| Formula | Space group | System | Theory | Remark | Result | experimental value |
|---|---|---|---|---|---|---|
| Sr₂PtPd | Fm-3m, cubic | - | TPSS | - | density of states within about 0.2 eV of the Fermi level 0.163 states/eV per atom | - |
| Ag2ZnTiS2Te2 | Fmm2 | - | vdW-DF-cx | - | density of states within about 0.2 eV of the Fermi level 0.122 states/eV per atom | - |
| TiCoCuAl | Pmmm, orthorhombic | - | HISS | - | density of states within about 0.2 eV of the Fermi level 0.433 states/eV per atom; mean Fermi velocity 5.002 10⁵ m/s | - |
| Ti6Sc2O | P-3m1 | - | HSE06 hybrid DFT | - | density of states within about 0.2 eV of the Fermi level 0.461 states/eV per atom | - |
| Ba3RhO6 | C2/m | - | optPBE-vdW | not the ground state | density of states within about 0.2 eV of the Fermi level 0.292 states/eV per atom; spin polarisation near the Fermi level 12.23 %; largest spin moment on one atom 1.427 μB | - |
| L12 Mn3Ge | Pm-3m | -2.4% uniaxial strain along [001] | SCAN+rVV10 | - | density of states within about 0.2 eV of the Fermi level 0.824 states/eV per atom; mean Fermi velocity 1.566 10⁵ m/s; spin polarisation near the Fermi level -79.73 %; largest spin moment on one atom 2.343 μB; energy relative to the unstrained cell -16.00 meV/atom; uniaxial stress, positive in tension -0.388 GPa | unstrained Mn3Ge (Pm-3m): ordered moment 0.87 μB (powder, for Mn, saturation magnetisation per Mn) |
| HfNbV₂C₄ | Pmm2, orthorhombic | - | rev-vdW-DF2 | - | density of states within about 0.2 eV of the Fermi level 0.444 states/eV per atom | - |
| Sr₂CuZnN | P4/mmm, tetragonal | - | vdW-DF3-opt2 | - | density of states within about 0.2 eV of the Fermi level 0.715 states/eV per atom | - |